Pb2VO2(SeO3)2Cl (P21): calculated and measured properties

### Volume
| source | value | notes |
|---|---|---|
| PBE+U | 16.78 Å³/atom | calculated |
| optB88-vdW | 15.88 Å³/atom | calculated |
| B3LYP | 17.2 Å³/atom | calculated |
| DFT (LDA) | 14.73 Å³/atom | calculated |
| DFT (r2SCAN) | 15.87 Å³/atom | calculated |
| SCAN | 15.71 Å³/atom | calculated |
| DFT-PBE | 16.79 Å³/atom | calculated |
| DFT-PBEsol | 15.49 Å³/atom | calculated |
| vdW-DF3-opt2 | 15.64 Å³/atom | calculated |
| PBE0 | 16.32 Å³/atom | calculated |
| r²SCANh | 15.82 Å³/atom | calculated |
| PET-OMat-S (machine-learned potential) | 16.59 Å³/atom | calculated |
| hybrid DFT (HSE06) | 16.37 Å³/atom | calculated |
| MS2 | 15.79 Å³/atom | calculated |
| expt. | 15.75 Å³/atom | 293 K, diffraction |